At the HSE06 level, Te substituting for As (site 5 of 6) in Ga4PAs3 (space group Pm) (1 in 12) shows a calculated largest energy gap near the Fermi level of 1.346 eV and a calculated gap between the highest occupied and lowest unoccupied levels of 0.000 eV. Measurements on Ga4PAs3 (alloy, F-43m) find a band gap of 1.72 eV (film, photoluminescence).